DFT results

Q: What does PBE give for PbMgS2 (I4/mcm)?
A: The volume per atom is 22.3 Å³ per atom.

Task: estimate the GFN1-xTB (tight binding) result for NiCoSi4 (R-3m, #166) (uniaxially strained by +3% along [0001]).
Answer: volume per atom 14.3 Å³ per atom

Q: What does PET-OMat-S (machine-learned potential) give for TiZr5N6 (C2/m, #12) (uniaxially strained by +1.5% along [001])?
A: The volume per atom is 11.9 Å³ per atom.

Q: What does PBEsol give for Pt3CaO6 (Cmmm, #65)?
A: The volume per atom is 11.8 Å³ per atom.

Task: estimate the SevenNet-0 (machine-learned potential) result for Co6MgGe6 (P6/mmm, #191) (+1% biaxial strain parallel to (10-10)).
Answer: volume per atom 13.3 Å³ per atom
Experimentally, unstrained Co6MgGe6 (P6/mmm) has a volume of 13.27 Å³/atom (diffraction).

Task: estimate the PBE result for Co8Zr6Be15 (Fm-3m, #225).
Answer: volume per atom 11.4 Å³ per atom

Q: What does SevenNet-l3i5 (machine-learned potential) give for Ti4LaBa2LiO12 (I4/mmm, #139)?
A: The volume per atom is 12.5 Å³ per atom.

Task: estimate the PBEsol result for Ga2InSb3 (I-4m2, #119) (+2.4% biaxial strain parallel to (100)).
Answer: volume per atom 31.6 Å³ per atom

Q: What does PBEsol give for B-tantalum pentoxide (+2.25% biaxial strain parallel to (010))?
A: The volume per atom is 12.3 Å³ per atom.
Experimentally, unstrained Ta2O5 (Pmmm) has a volume of 12.73 Å³/atom (diffraction).

Task: estimate the r2SCAN result for bismuth vanadate (P4/nbm, #125) (uniaxially strained by +1.6% along [100]).
Answer: volume per atom 12.7 Å³ per atom
As measured, unstrained BiVO4 (Pbcn) has a volume of 13.51 Å³/atom (diffraction).

Task: estimate the PBEsol result for Ge2SnSiO8 (Pm) (-0.5% biaxial strain in the (001) plane).
Answer: volume per atom 9.7 Å³ per atom

Q: What does PBE+D3 give for trigonal selenium?
A: The volume per atom is 25.6 Å³ per atom.
When it is measured, the volume is 27.26 Å³/atom (diffraction).

Q: What does PET-OMat-S (machine-learned potential) give for Al6PAs3Sb2 (P3m1, #156) (2 GPa)?
A: The volume per atom is 24.4 Å³ per atom.

Q: What does SevenNet-0 (machine-learned potential) give for Ge2SSeTe2 (C2/m, #12) (remark: doubtful: it relaxed to a cell whose proportions differ from the given one's by over 8%)?
A: The volume per atom is 26.8 Å³ per atom.

Q: What does PET-MAD-S 1.6 (machine-learned potential) give for TaSi7C8 (R3m) (+0.8% uniaxial strain along [0001])?
A: The volume per atom is 10.9 Å³ per atom.

Q: What does PBE give for silver carbonate (P63/mmc, #194)?
A: The volume per atom is 14.3 Å³ per atom.
In the lab, Ag2CO3 (P21/m) shows a volume of 12.57 Å³/atom (diffraction).